Calculated properties

When ZnMg2S2Se (#36) is calculated with MACE-MPA-0 (machine-learned potential), the formation energy is -1.2 eV per atom.
We ran DFT (LDA) on GaIn4P3As2 (#44) (remark: doubtful: it includes the strain energy of another functional's geometry) and found that its formation energy is -0.2 eV per atom.
We ran PET-OMat-S (machine-learned potential) on SnVS4 (#82) and found that its formation energy is -0.5 eV per atom.
We ran PET-MAD-S 1.6 (machine-learned potential) on CuAlS2 (copper aluminum disulfide) (#160) and found that its formation energy is -0.9 eV per atom.
We ran BEEF-vdW on NiMg2O4 (#74) and found that its formation energy is -1.9 eV per atom.
When Cu2Ag4Au3Sb3 (#156) is calculated with DFT-r2SCAN, the formation energy is 0.2 eV per atom.
When RbCO (I4/mmm) is calculated with DFT-r2SCAN, the formation energy is -1.0 eV per atom.
When Ga2VO4 (#74) is calculated with DFT-r2SCAN, the formation energy is -2.1 eV per atom.
When OsCl2F6 (#148) is calculated with DFT-r2SCAN (remark: doubtful: it includes the strain energy of another functional's geometry), the formation energy is -1.4 eV per atom.
When VZnInF6 (#149) (spins ferromagnetic) is calculated with WC (remark: doubtful: it includes the strain energy of another functional's geometry), the formation energy is -2.3 eV per atom.
We ran DFT (LDA) on TaC (tantalum carbide) (#194) (started as wurtzite) and found that its formation energy is -0.4 eV per atom. Measurements on TaC (Fm-3m) find a formation enthalpy of -146.4 kJ/mol (single crystal, 298 K).
When Ge2Sn2STe3 (#123) is calculated with DFT-PBEsol, the formation energy is -0.2 eV per atom.
We ran mBEEF on VRh3 (P63/mmc) (remark: doubtful: it includes the strain energy of another functional's geometry) and found that its formation energy is -0.5 eV per atom.
When IrPt5Ge3 (#38) is calculated with DFT-r2SCAN, the formation energy is -0.3 eV per atom.
We ran DFT-HSE06 on Bi2IrBa (#63) (remark: doubtful: it includes the strain energy of another functional's geometry) and found that its formation energy is -0.5 eV per atom.
When InV5C2 (#71) is calculated with DFT-PBEsol, the formation energy is -0.3 eV per atom.
We ran SCAN on TaTiO4 (#119) (remark: doubtful: it includes the strain energy of another functional's geometry) and found that its formation energy is -3.1 eV per atom.
When NbLu2NaO6 (#14) is calculated with DFT-r2SCAN (remark: doubtful: it includes the strain energy of another functional's geometry), the formation energy is -3.3 eV per atom.
When NiFeSe4 (#14) is calculated with PET-OMat-S (machine-learned potential), the formation energy is -0.3 eV per atom.
We ran PET-OMat-S (machine-learned potential) on ScKTe4 (#125) and found that its formation energy is -0.8 eV per atom.
When Cr2TiVN4 (Cm) is calculated with DFT-PBEsol, the formation energy is -1.0 eV per atom.
When Ga8P4As3Sb (#156) is calculated with PET-OMAD-S (machine-learned potential), the formation energy is -0.3 eV per atom.
We ran DFT-r2SCAN on AlPrBaO4 (#107) (remark: doubtful: the cell isn't fully relaxed) and found that its formation energy is -3.4 eV per atom.
We ran OFR2 on NiCo (#62) (remark: doubtful: it includes the strain energy of another functional's geometry) and found that its formation energy is 0.0 eV per atom.
We ran DFT-r2SCAN on Nb2Mg4O9 (#143) and found that its formation energy is -3.0 eV per atom. In experiments on Nb2Mg4O9 (P-3c1), the formation enthalpy is -4424 kJ/mol (powder, DSC heat of reaction of MgO with Nb2O5).
We ran DFT-PBEsol on AlGaBAs3 (#8) and found that its formation energy is -0.1 eV per atom.
When AlTa5C2 (#187) is calculated with DFT-HSE06 (remark: doubtful: it includes the strain energy of another functional's geometry), the formation energy is -0.6 eV per atom.
When CuRh5Fe2 (#139) is calculated with DFT (LDA) (remark: doubtful: it includes the strain energy of another functional's geometry), the formation energy is 0.1 eV per atom.
When Sn2CdMgCs4 (#12) is calculated with PET-MAD-S 1.6+D3(BJ) (machine-learned potential), the formation energy is -0.3 eV per atom.
When ScAgTe2 (#122) is calculated with DFT-HSE06, the formation energy is -0.8 eV per atom.
When AlHgCuSe3 (#8) is calculated with DFT-PBEsol, the formation energy is -0.4 eV per atom.
When Ti3Se5 (#15) is calculated with MS2 (remark: doubtful: it includes the strain energy of another functional's geometry), the formation energy is -1.2 eV per atom.